{"compound": "Ru3AgCu4", "space_group": "Cm", "system": "at the lattice parameters of Co3AgCu4", "method": "DFT (r2SCAN)", "average nearest-neighbor distance [Å]": 2.483, "average Ru-site bond length (12 nearest neighbors) [Å]": 2.575}
{"compound": "HfZrPdS6", "space_group": "P1", "system": "(010) in-plane biaxial strain of -1%", "method": "r²SCAN+D3(BJ)", "calculated minimum vertical band gap [eV]": 0.978}
{"compound": "Mg4IrPtAl2", "space_group": "P-6m2", "system": "at 2 GPa", "method": "DFT (r2SCAN)", "power reflection coefficient at 589 nm [%]": 43.96, "refractive index n (λ = 589 nm)": 2.940, "extinction coefficient at 589 nm": 2.337, "refractive index n (λ = 193 nm)": 1.329, "extinction coefficient at 193 nm": 1.735}
{"compound": "Y2NiGa", "space_group": "P4/mmm", "method": "MACE-MPA-0 (machine-learned potential)", "single-crystal elastic constant C44 [GPa]": 38.56, "isotropic Poisson ratio (VRH)": 0.285, "longitudinal sound velocity vl (polycrystalline) [km s⁻¹]": 4.414, "transverse acoustic velocity vT in polycrystalline form [km s⁻¹]": 2.422, "θD^el [K]": 289.7}
{"compound": "W2Te", "space_group": "C2/m", "method": "DFT (r2SCAN)", "mean distance between the Te site and its first-shell neighbors [Å]": 2.823}
{"compound": "C7H8Cl2O4", "space_group": "C2", "system": "at p = 2 GPa", "method": "TASK", "calculated minimum vertical band gap [eV]": 4.340}
{"compound": "SrLa3Mg4", "space_group": "P4/mmm", "method": "hybrid DFT (HSE06)", "density of states within about 0.2 eV of the Fermi energy [states/eV per atom]": 0.924}
{"compound": "L10 iron platinum", "space_group": "P4/mmm", "method": "DFT (r2SCAN)", "net spin moment [μ_B/atom]": 1.76, "experiment": "net moment 1.7 μB/atom"}
{"compound": "Ca3Al3Sn2VO14", "space_group": "P321", "method": "hybrid DFT (HSE06)", "E_onset (α = 10 μm⁻¹) [eV]": 3.681, "power reflection coefficient at 589 nm [%]": 11.02, "refractive index n (λ = 589 nm)": 1.994, "extinction coefficient at 589 nm": 0.000, "refractive index n (λ = 193 nm)": 2.104, "extinction coefficient at 193 nm": 0.742}
{"compound": "HfTiTl4Al6", "space_group": "I-42m", "method": "PET-MAD-S 1.6 (machine-learned potential)", "remark": "without LO-TO splitting", "highest phonon wavenumber at q = 0 (without LO–TO splitting) [1/cm]": 293}
{"compound": "cadmium manganite (CdMn2O4)", "space_group": "Imma", "method": "HSE03", "minimum optical phonon frequency ω_min at the Γ point (imaginary modes negative) [1/cm]": 68.23}
{"compound": "ScWMo4", "space_group": "C2/m", "method": "DFT (PBEsol)", "mean atomic volume [Å3/atom]": 15.9}